DFT results

HSE predicts that Na₂SrGeBr₆ (R3) (in the unit cell of Na₂SrSnBr₆) has a computed smallest direct gap of 4.533 eV.
r²SCAN gives Sr₃GeO (Imma) a lattice constant a of 7.119 Å, a lattice constant b of 10.10 Å, a lattice constant c of 7.157 Å, a density of 4.539 g/cm³ and a mean distance to the nearest neighbour of 2.673 Å.
SCAN+rVV10 gives Ca2Zn3La (P4/mmm) (remark: doubtful: it includes the strain energy of another functional's geometry) a formation energy of -0.28 eV/atom.
PET-OMAD-S (machine-learned potential) gives TaMoAu2 (Cmmm) a bulk modulus of 219 GPa.
GGA-PBEsol predicts that Be₅Pt (F4̄3m) (applied [001]–[110] shear of +1.12%) has an energy relative to the unstrained cell of 0.564 meV/atom and a shear stress of 1.844 GPa.
MEAM (force field) predicts that CSi3 (P-6m2) (+2.25% biaxial strain in the (0001) plane) has a volume of 15.8 Å³/atom.
MS2 predicts that ScW2Al4 (I4/mmm) has a density of states within about 0.2 eV of the Fermi level of 0.459 states/eV per atom.
GGA-PBEsol predicts that SnZnS₂ (R3̄m) has a lowest optical phonon at the zone centre (negative if imaginary) of -34.71 cm⁻¹.
GGA-PBEsol gives YH₂S₂Cl (P2₁/m) a static dielectric constant of 8.5.
LDA gives stannite-type CuMn₂InSe₄ (I4̄2m) (-0.75% (001) biaxial strain) a largest spin moment on one atom of 4.541 μB.
PET-OMAD-S (machine-learned potential) gives NiSb2 (Pnnm) a volume of 20.7 Å³/atom. Experimentally, it has a volume of 20.95 Å³/atom (diffraction).
HSE gives AuGaSe₂ (P4̄m2) (in the unit cell of AgGaSe₂) a computed band gap of 0.00 eV.
MS2 gives Ag₃PO₄ (I4̄2m) a volume of 14.2 Å³/atom. As measured, Ag3PO4 (P-43n) has a volume of 13.68 Å³/atom (diffraction).
r²SCAN predicts that orthorhombic YInO₃ has a lowest optical phonon at the zone centre (negative if imaginary) of 46.13 cm⁻¹.
GGA-PBEsol gives ScZrNi2 (P4/mmm) a bulk modulus of 123 GPa.
r²SCAN predicts that RbTlCuAuI₄ (C2) (uniaxial [100] strain of -1%) has an energy relative to the unstrained cell of 0.267 meV/atom and a uniaxial stress, positive in tension of -0.211 GPa.
PET-OMAD-S (machine-learned potential) gives Hf₂Ti₂O (P4/mmm) (uniaxial [110] strain of +2%, laterally clamped) (remark: without LO-TO splitting) a highest zone-center phonon frequency of 470 cm-1.
HSE predicts that SrMgTl₂Cl₆ (R3̄) has a bulk modulus of 24 GPa.
N12 predicts that Ni2Al (P-62m) has a density of states within about 0.2 eV of the Fermi level of 0.595 states/eV per atom.
PET-MAD-S 1.6 (machine-learned potential) predicts that AlB2-type TiB₂ (P6/mmm) (+2.4% biaxial strain parallel to (101̄0), zero out-of-plane strain) has a lowest optical phonon at the zone centre (negative if imaginary) of 450.3 cm⁻¹.
HSE gives KAlSi (P63/mmc) a computed band gap of 0.89 eV.
GGA-PBEsol predicts that NaAgCdS₂ (P3m1) (remark: without LO-TO splitting) has a highest zone-center phonon frequency of 238 cm-1.
r2SCAN+D4 predicts that InGa₄PAs₄ (R3m) (pressurized to 3 GPa) has a volume of 22.2 Å³/atom.
HSE gives TaNbAsP (Cm) (remark: doubtful: it includes the strain energy of another functional's geometry) an energy of mixing from Nb2AsP and Ta2AsP in the Cm structure of -0.256 meV/atom.